- ZnSe [P6_3mc], on the lattice of ZnS: PET-MAD-S 1.6 (machine-learned potential) Voigt–Reuss–Hill shear modulus 25.31 GPa, Young's modulus (Voigt–Reuss–Hill average) 70.89 GPa, elastic modulus C11 152.7 GPa, elastic modulus C12 103.9 GPa, elastic modulus C13 94.26 GPa, elastic modulus C33 182.8 GPa; vs experiment: unstrained ZnSe (F-43m): shear modulus = 29.1 GPa, Young's modulus = 67 GPa (polycrystal, standard CVD)
- WSiC2 [Pm]: r2SCAN meta-GGA electronic DOS in a window of about ±0.4 eV centered on the Fermi energy 0.285 states/eV per atom
- La2FeAlO6 [Fm-3m]: TPSS (remark: not the ground state) magnetic moment per atom 0.33 μ_B/atom
- zinc-blende GaAs [F-43m], +2% biaxial strain in the (110) plane, other dimensions held: DFT (PBEsol) (remark: without LO-TO splitting) highest-frequency Γ mode without LO–TO splitting 253 cm^-1; vs experiment: unstrained GaAs (F-43m): highest zone-centre phonon = 267.5 cm⁻¹ (zone-centre TO phonon)